| crystal | space group | case | functional | remark | result | experiment |
|---|---|---|---|---|---|---|
| demicheleite-(Cl) (BiSCl) | - | - | PBE+D3(BJ) | - | unit-cell edge length a 7.776 Å; unit-cell parameter b 3.988 Å; c-axis lattice parameter 9.778 Å | a = 7.7, b = 4, c = 9.87 Å (diffraction, on the paper's own axes) |
| orthorhombic Ba2SiO4 | Pnma | N substituting for O (3-fold site), 1 in 16 | PBE | - | net μ_spin per cell 1 μ_B; maximum local spin moment 0.894 μ_B | - |
| Ga3Al2P5 | R3m | (11-20) surface plane, 3.9-Å-thick slab | optB88-vdW | - | CBM depth below vacuum 3.74 eV | - |
| Ta2NbC3 | Immm | (010) surface plane, 4.5-Å-thick slab | r2SCAN | - | D(E) averaged from about 0.2 eV below to about 0.2 eV above EF 0.352 states/eV per atom | - |
| BaPbZr2O6 | Pmm2 | F at the O position (F_O) (4-fold site), F doping level: 16.7% | PW91 | - | calculated widest band gap in the vicinity of the Fermi level 2.171 eV; calculated E_LUMO − E_HOMO 0.000 eV | - |
| HfZrV2H8 | R-3m | - | PET-OMat-S (machine-learned potential) | doubtful: the cell and its end members may not have kept one structure | enthalpy of mixing ΔH_mix from the R-3m end members ZrVH4 and HfVH4 -0.067 meV per atom | - |
| Ti5NbN6 | C2/m | - | PBEsol | - | mean atomic volume 9.5 Å3/atom | - |
| FeAu7 | I4/mmm | - | PBEsol | - | D(E) averaged from about 0.4 eV below to about 0.4 eV above EF 0.714 states/eV per atom; maximum local spin moment 3.108 μ_B | - |
| HfZr | P-6m2 | - | PBE | - | D(E) averaged from about 0.2 eV below to about 0.2 eV above EF 0.910 states/eV per atom; ⟨vF⟩ 3.101 10⁵ m/s | - |
| MoS2 | - | nanosheet | LAK | - | E_vac − E_VBM 6.14 eV | - |
| zincblende BeSe | F-43m | P at the Se position (P_Se), 1 out of 27 | PBEsol | doubtful: the moment doesn't fit the electron count, so bands are partly filled on this k-mesh | net μ_spin per cell 0.722 μ_B; maximum local spin moment 0.090 μ_B | - |
| Sr2VO4 | - | (001) surface slab, t ≈ 13 Å, outermost Sr atoms replaced with Pb | PBEsol | - | D(E) averaged from about 0.2 eV below to about 0.2 eV above EF 0.394 states/eV per atom; spin polarization near the Fermi level 84.19 %; maximum local spin moment 0.705 μ_B | - |